Calculated properties

| Crystal | Symmetry | Case | measured | Method | Cell volume per atom [Å³ per atom] |
|---|---|---|---|---|---|
| Ti4Si3Ge | P2/m | +4.5% uniaxial strain along [100] | - | PBEsol | 14.9 |
| V2MoO8 | Cmm2 | - | volume 13.18 Å³/atom (diffraction) | PBEsol | 12.9 |